DFT results

## D022 Al3Ta
PBE0 results
volume: 15.7 Å3/atom
expt.: volume 15.75 Å³/atom (293 K, diffraction)

## Pt2Pr (space group Fd-3m)
PBE0 results
volume: 19.6 Å3/atom
expt.: volume 19.09 Å³/atom (diffraction)

## perovskite TiYO3 (space group Pnma)
MS2 results
net magnetic moment μ: 0.20 μ_B/atom
expt.: saturation moment per atom 0.16 μB (orthorhombic GdFeO3-type perovskite, single crystal, magnetometry)

## orthorhombic Sb2Se3 (space group Pnma)
AM05 results
heat of formation: -0.26 eV atom⁻¹
expt.: formation enthalpy -127 kJ/mol (orthorhombic)

## alpha-Sc
revPBE+D3 results
net magnetic moment μ: 0.00 μ_B/atom

## NaCl-type SrSe
vdW-DF2 results
heat of formation: -2.22 eV atom⁻¹
expt.: formation enthalpy -385.8 kJ/mol (298 K)

## Pb3BiV3O12 (space group Cc)
vdW-DF3-opt2 results
heat of formation: -2.08 eV atom⁻¹

## OsCa3LiO6 (space group R-3c)
optB88-vdW results
heat of formation: -2.57 eV atom⁻¹

## eulytite (Bi4Si3O12)
HSE06+D3 results
heat of formation: -2.09 eV atom⁻¹

## KV2O4(IO3)3 (space group Ima2)
DFT (PBE) results
heat of formation: -1.17 eV atom⁻¹

## rock-salt EuO
HSEsol results
TD: 359 K
expt.: Debye temperature 353 K

## Zr2Co (space group I4/mcm)
revPBE results
spin contribution to the Zr magnetic moment: 0.00 μB
spin contribution to the Co magnetic moment: 0.00 μB

## rock-salt FeO
DFT (LDA) results
heat of formation: -0.96 eV atom⁻¹
expt.: formation enthalpy -272 kJ/mol

## fluorite TbO2, 4f electrons treated as valence
PBE+U results
remark: in its own antiferromagnetic order
net magnetic moment μ: 0.00 μ_B/atom

## YNiSi3 (space group Cmmm)
revTPSS results
heat of formation: -0.79 eV atom⁻¹

## LiNaHSiB3O8 (space group P21/c)
PBE0 results
heat of formation: -2.45 eV atom⁻¹